DFT results

crystal & symmetry & functional & average volume per atom [Å³ per atom] & measured \\
\hline
Pt$_5$Au$_3$ & Cmmm & r²SCAN & 16 & - \\
Sc$_4$BC$_4$ & P4/mmm & r²SCAN & 12 & - \\
Sr$_2$(CN$_2$)BrCl & Cm & r²SCAN & 22 & - \\
RbTlCl$_2$F$_2$ & Cmcm & r²SCAN+rVV10 & 25 & - \\
Sr3AsN & C2/m & r²SCAN+rVV10 & 26 & - \\
Rb3K2OsO6 & C2/m & r²SCAN & 18 & - \\
C$_2$H$_9$GeNO & Pnma & r²SCAN+rVV10 & 9 & volume 9.96 Å³/atom (153 K, diffraction) \\
Cs8Au2S3 & Cmmm & r²SCAN+rVV10 & 44 & - \\
La$_2$Pd$_4$Ga$_3$Sb & P$\bar{4}$m2 & r²SCAN & 20 & - \\
NiRhNbO$_6$ & P4$_2$nm & r²SCAN+U & 11 & - \\
La2InGe & P21/m & r²SCAN & 30 & - \\
Y$_6$Sn$_2$BiSe$_3$ & C2/m & r²SCAN+rVV10 & 27 & - \\